{"compound": "NbO2Cl", "space_group": "Pnma", "method": "r2SCAN+rVV10", "remark": "without LO-TO splitting", "top optical phonon [cm⁻¹]": 833}
{"compound": "NaSH·H2O", "space_group": "Cc", "method": "r²SCAN", "remark": "without LO-TO splitting", "top optical phonon [cm⁻¹]": 3306}
{"compound": "monoclinic Al(N3)Cl2", "space_group": "C2/m, #12", "method": "r2SCAN+rVV10", "remark": "without LO-TO splitting", "top optical phonon [cm⁻¹]": 2279}
{"compound": "NaSc(SO4)2", "space_group": "P3", "method": "r2SCAN+rVV10", "remark": "without LO-TO splitting", "top optical phonon [cm⁻¹]": 1333}
{"compound": "K6HgTe4", "space_group": "P63mc", "method": "r2SCAN+rVV10", "remark": "without LO-TO splitting", "top optical phonon [cm⁻¹]": 154}
{"compound": "SrZnF4", "space_group": "Cmc21", "method": "r²SCAN", "remark": "without LO-TO splitting", "top optical phonon [cm⁻¹]": 482}
{"compound": "tetragonal CsGaO2", "space_group": "I-42d, #122", "method": "r²SCAN", "remark": "without LO-TO splitting", "top optical phonon [cm⁻¹]": 818}
{"compound": "monoclinic BiTeO3F", "space_group": "P2_1, #4", "method": "r2SCAN+rVV10", "remark": "without LO-TO splitting", "top optical phonon [cm⁻¹]": 759}
{"compound": "AcNbO4", "space_group": "I41/a", "method": "r²SCAN", "remark": "without LO-TO splitting", "top optical phonon [cm⁻¹]": 814}
{"compound": "CsSrI3", "space_group": "Cmcm", "method": "r2SCAN+rVV10", "remark": "without LO-TO splitting", "top optical phonon [cm⁻¹]": 137}
{"compound": "hexagonal NaPbP", "space_group": "P6_3mc, #186", "method": "r2SCAN+rVV10", "remark": "without LO-TO splitting", "top optical phonon [cm⁻¹]": 291}
{"compound": "orthorhombic LiB13C2", "space_group": "Imma, #74", "method": "r²SCAN", "remark": "without LO-TO splitting", "top optical phonon [cm⁻¹]": 1674}
{"compound": "CuScS2", "space_group": "Pnma", "method": "r2SCAN+rVV10", "remark": "without LO-TO splitting", "top optical phonon [cm⁻¹]": 403}
{"compound": "trigonal SrRhIO6", "space_group": "P312, #149", "method": "r2SCAN+rVV10", "remark": "without LO-TO splitting", "top optical phonon [cm⁻¹]": 677}
{"compound": "zinc-blende CuCl", "space_group": "F-43m", "method": "r2SCAN+rVV10", "remark": "without LO-TO splitting", "top optical phonon [cm⁻¹]": 167, "measured": "highest zone-centre phonon 173 cm⁻¹ (single crystal, 80 K, Raman)"}
{"compound": "CdSnF6", "space_group": "R-3", "method": "r²SCAN", "remark": "without LO-TO splitting", "top optical phonon [cm⁻¹]": 605}
{"compound": "2H-WS2", "space_group": "P63/mmc", "method": "r2SCAN+rVV10", "remark": "without LO-TO splitting", "top optical phonon [cm⁻¹]": 442, "measured": "highest zone-centre phonon 438 cm⁻¹ (at 300 K, by infrared reflectance, on a pressed pellet)"}
{"compound": "chalcopyrite lithium indium telluride", "method": "r2SCAN+rVV10", "remark": "without LO-TO splitting", "top optical phonon [cm⁻¹]": 332}
{"compound": "rhombohedral La2CI2", "space_group": "R-3m, #166", "method": "r2SCAN+D4", "remark": "without LO-TO splitting", "top optical phonon [cm⁻¹]": 420}
{"compound": "Li2Si3O7", "space_group": "Cmc21", "method": "r2SCAN+rVV10", "remark": "without LO-TO splitting", "top optical phonon [cm⁻¹]": 1240}
{"compound": "orthorhombic KLiHfSe3", "space_group": "Cmcm, #63", "method": "r²SCAN", "remark": "without LO-TO splitting", "top optical phonon [cm⁻¹]": 460}
{"compound": "CuTaCl6", "space_group": "R-3", "method": "r²SCAN", "remark": "without LO-TO splitting", "top optical phonon [cm⁻¹]": 375}
{"compound": "orthorhombic Na2Ni3S4", "space_group": "Fmmm, #69", "method": "r²SCAN", "remark": "without LO-TO splitting", "top optical phonon [cm⁻¹]": 387}
{"compound": "BaAgCuS2", "space_group": "I-4m2", "method": "r²SCAN", "remark": "without LO-TO splitting", "top optical phonon [cm⁻¹]": 276}